Calculated properties

With PET-MAD-S 1.6 (machine-learned potential), we obtain for Mg2HfO4 in Fd-3m (at 8 GPa) a mean lattice thermal conductivity at 300 K of 21.40 W/(m K) and a mean lattice thermal conductivity at 300 K with a single isotope of each element of 21.83 W/(m K).
Calculations on Ru2CuAl3 in P4/mmm, no. 123 with r2SCAN yield a phonon-limited resistivity at 300 K of 7.7 μΩ cm.
With HSE06, we obtain for HfZr2CN2 in I4mm, no. 107 a calculated band gap of 0.00 eV.
With PBEsol, we obtain for CaIn2PbCl6 in R3, no. 146 a formation energy of -1.40 eV/atom.
With PBEsol, we obtain for MgCd2Se3 in P-3m1, no. 164 a volume of 21.7 Å³/atom.
With HISS, we obtain for FrRuF6 in R-3, no. 148 a shear modulus (Hill average) of 4.91 GPa, a Young's modulus (Hill average) of 11.70 GPa, an elastic constant C11 of 13.78 GPa, an elastic constant C12 of 0.80 GPa, an elastic constant C13 of 2.28 GPa and an elastic constant C33 of 20.17 GPa.
With r²SCAN+rVV10, we obtain for Ca2Pd3As in R-3m a formation energy of -0.81 eV/atom.
With r²SCAN+D3(BJ), we obtain for tantalum(IV) selenide in R-3m, no. 166 (under uniaxial strain of -2.25% in the [11-20] direction, other dimensions fixed) a density of states within about 0.2 eV of the Fermi level of 0.505 states/eV per atom, a mean Fermi velocity of 5.303 10⁵ m/s, an energy relative to the unstrained cell of 5.138 meV/atom and a uniaxial stress, positive in tension of -3.370 GPa.
With LDA, we obtain for Na2ScInI6 in R3, no. 146 a formation energy of -1.36 eV/atom.
Calculations on CdLa3O in Pm-3m, no. 221 with HSE06 yield a longitudinal speed of sound in a polycrystal of 4.020 km/s, a transverse speed of sound in a polycrystal of 2.293 km/s and an elastic Debye temperature of 254.9 K.
With HISS, we obtain for CsMg4PAs2 in P4/mmm a calculated smallest direct gap of 2.247 eV, a hole mass (harmonic mean over directions) of 0.968 m_e, a shear modulus (Hill average) of 20.44 GPa, a Young's modulus (Hill average) of 50.11 GPa, an elastic constant C11 of 88.85 GPa and an elastic constant C12 of 14.42 GPa.
With PBEsol, we obtain for IrAl in P3m1 (on the lattice of NiAl) a density of states within about 0.2 eV of the Fermi level of 0.538 states/eV per atom, a Drude plasma energy (mean over directions) of 5.526 eV, a Drude plasma energy (in the basal plane) of 6.087 eV, a Drude plasma energy (along c) of 4.184 eV, a resistivity times mean free path, ρλ (mean over directions) of 9.350 10⁻¹⁶ Ω m² and a resistivity times mean free path, ρλ (in the basal plane) of 7.687 10⁻¹⁶ Ω m².
Calculations on TiSiO4 in Cmmm (at 5 GPa) with PBEsol yield a lowest optical phonon at the zone centre (negative if imaginary) of 113.5 cm⁻¹, a mean lattice thermal conductivity at 300 K of 29.73 W/(m K) and a mean lattice thermal conductivity at 300 K with a single isotope of each element of 30.01 W/(m K).
Calculations on NbCr3C4 in Pm-3m, no. 221 with r2SCAN (remark: doubtful: the cell and its end members may not have kept one structure) yield an energy of mixing from NbC and CrC in the Fm-3m structure of 60.00 meV/atom.
With PET-OMat-S+D3(BJ) (machine-learned potential), we obtain for RhInBr6 in C2, no. 5 a lowest optical phonon at the zone centre (negative if imaginary) of 53.12 cm⁻¹.
With r2SCAN, we obtain for Ni2AgZn in P4/mmm, no. 123 (at 6 GPa) (remark: without LO-TO splitting) a highest zone-center phonon frequency of 266 cm-1.
Calculations on ordered Hf0.5Ti0.5S2 in P-3m1, no. 164 with r²SCAN+D3(BJ) yield a lattice constant a of 3.528 Å, a lattice constant c of 11.56 Å, a density of 4.726 g/cm³ and a mean distance to the nearest neighbour of 2.482 Å.
With PET-MAD-S 1.6 (machine-learned potential), we obtain for Ga2C in P6_3/mmc, no. 194 a lowest optical phonon at the zone centre (negative if imaginary) of 68.01 cm⁻¹.
Calculations on Zn4P2IBr in I-4, no. 82 with PBEsol yield a formation energy of -0.43 eV/atom.
Calculations on rocksalt zinc(II) oxide with PET-OMat-S (machine-learned potential) yield a volume of 10.2 Å³/atom. Experiment gives ZnO (P63mc) a volume of 11.90 Å³/atom (298 K, diffraction).
With HSE06, we obtain for LaNi5Al2 in I4/mmm, no. 139 a lowest optical phonon at the zone centre (negative if imaginary) of 80.95 cm⁻¹.
Calculations on CdLuNO in Pmma, no. 51 with r2SCAN yield a formation energy of -1.66 eV/atom.
With r2SCAN, we obtain for Hf5Pd3 in P4/mmm a formation energy of -0.53 eV/atom.
With PBEsol, we obtain for LaInF4 in C2/c, no. 15 (remark: doubtful) a hole mass (harmonic mean over directions) of 1.422 m_e.